DFT results

Q: What does HSE06 give for RaZrS₃ [Pnma]?
A: The theoretical Eg is 1.57 eV.

Task: estimate the r2SCAN result for KVCl₆ [C2/c].
Answer: modulus of rigidity 6 GPa and Young's modulus E 17 GPa

Task: estimate the r2SCAN result for Rb₂Mo₃O₉(SeO₃) [P31c].
Answer: modulus of rigidity 20 GPa and Young's modulus E 51 GPa

Task: estimate the PBEsol result for Fe₄Co₃IrAl₅Si₃ [R3m].
Answer: ΔHf -0.61 eV atom⁻¹

Q: What does r2SCAN give for La₃Sc₃Sb₅Te [P3m1]?
A: The magnetization M is 0.00 μ_B/atom.

Task: estimate the r2SCAN result for LiCaN [P2₁/c].
Answer: mass density 2.41 g/cc, energy above the lowest-energy combination of other phases 31 meV atom⁻¹ and cohesive energy Ec 3.56 eV atom⁻¹

Q: What does r2SCAN give for RbAsP₂O₇ [C2]?
A: The cell volume per atom is 16.4 Å³/atom.

Task: estimate the r2SCAN result for CaLu₃Sc₄Ir₈ [Pm3̄m].
Answer: magnetization M 0.00 μ_B/atom

Task: estimate the r2SCAN result for ScWC2 [P63/mmc].
Answer: cell volume per atom 11.1 Å³/atom

Task: estimate the r²SCAN+rVV10 result for hafnium oxysulfide [Pnma].
Answer: modulus of rigidity 61 GPa and Young's modulus E 156 GPa

Q: What does r2SCAN give for KLiO2 [P4/nmm]?
A: The ΔHf is -1.29 eV atom⁻¹.

Task: estimate the PBEsol result for the (118) surface plane of ScCuGa₄ [I4/mmm].
Answer: E_surf 1.06 J/m²

Q: What does r2SCAN give for Sn₂AsTe [R3̄m]?
A: The compression modulus is 56 GPa.

Q: What does r2SCAN give for sodium azide [Pnnm]?
A: The compression modulus is 28 GPa.
In the lab, NaN3 (C2/m) shows a bulk modulus of 17.56 GPa (equation of state).

Q: What does HSE06 give for CuSn₂SbTe₄ [R3m]?
A: The theoretical Eg is 0.25 eV.

Q: What does r2SCAN give for PtGa [P6₃/mmc]?
A: The cell volume per atom is 16.9 Å³/atom.

Task: estimate the HSE06 result for BaMgZnP₂ [P3m1].
Answer: theoretical Eg^dir 1.94 eV

Task: estimate the HSE06 result for ordered LiZnGaAs₀.₅P₁.₅ [P4̄m2].
Answer: cell volume per atom 18.1 Å³/atom

Task: estimate the r²SCANh result for MgVSiO4 [Imma].
Answer: theoretical Eg^dir 3.87 eV and mass density 4.13 g/cc

Task: estimate the HSE06 result for Ruddlesden–Popper Ba₃Zr₂O₇.
Answer: theoretical Eg^dir 4.87 eV, mass density 6.13 g/cc and energy above the lowest-energy combination of other phases -1 meV atom⁻¹

Q: What does r2SCAN give for the (112) surface plane of LiMg₂AlS₄ [I4̄]?
A: The E_surf is 0.78 J/m².

Task: estimate the Boltzmann equation in r²SCAN+U result for Nd₃Ni₂TaO₉ [P2₁/c] (remark: without scattering by spins).
Answer: average κ_lat (r2SCAN+U, 300 K) 2.71 W m⁻¹ K⁻¹

Q: What does phonons alone in r²SCAN, at 300 K give for Sc₄O₅ [I4/m]?
A: The electronic mean free path ℓ at room temperature calculated with r²SCAN is 5.0 nm.

Task: estimate the phonons alone in r²SCAN, at 300 K result for Mg₂HfIr₂Ag [P4/mmm].
Answer: electronic mean free path ℓ at room temperature calculated with r²SCAN 30.3 nm

Q: What does r²SCAN+U give for LuCuO3 [Pbcm]?
A: The ΔHf is -2.28 eV atom⁻¹.

Q: What does PBEsol give for Ca₂TcC₂ [Pnma]?
A: The magnetization M is 0.00 μ_B/atom.

Q: What does a learned potential, on a structure that the potential relaxed and DFT didn't give for Ba₂Te₅F₂ [Cmcm]?
A: The mean atomic volume of the structure optimised with a machine-learned potential and not with DFT is 29.86 Å³/atom, the energy of formation ΔEf from a machine-learned interatomic potential at the geometry optimized with that potential rather than DFT is -1.744 eV atom⁻¹ and the MLIP energy above competing phases (MLIP-relaxed structure, no DFT relaxation) is 135 meV atom⁻¹.

Q: What does r2SCAN give for NaCu3Hf2O6 [C2/m] (temperature: 300)?
A: The κL along c at room temperature (r2SCAN-BTE) is 9.58 W m⁻¹ K⁻¹.

Task: estimate the r2SCAN result for the (101̄) surface plane of FeCoSi₂ [P2₁/m].
Answer: E_surf 2.16 J/m²

Q: What does HSE06 give for BaNi₂F₆ [P3̄1m]?
A: The highest Γ-point phonon frequency without LO–TO splitting (HSE06) is 452 cm⁻¹, the band strength A of the most intense infrared absorption with the HSE06 hybrid functional is 1052 km/mol per formula unit, the total IR intensity per unit volume (HSE06) is 13.44 km/mol per Å³, the HSE06 intensity of the strongest IR band as a share of the total IR intensity is 57 % and the strongest IR-active phonon frequency from the HSE06 hybrid functional is 341 cm⁻¹.

Q: What does r2SCAN give for LaGd₄Y₃O₈Te₂F₄ [Amm2]?
A: The ΔHf is -3.72 eV atom⁻¹.

Task: estimate the r2SCAN result for molybdenum ditelluride [C2/m].
Answer: mass density 6.96 g/cc, energy above the lowest-energy combination of other phases 94 meV atom⁻¹, cohesive energy Ec 3.60 eV atom⁻¹ and DOS at EF 0.11 per eV per atom
In experiments on MoTe2 (P63/mmc), the cohesive energy is 4.05 eV per atom (heats of formation). In experiments on MoTe2 (hexagonal, P63/mmc), the density is 7.7 g/cm³ (298 K).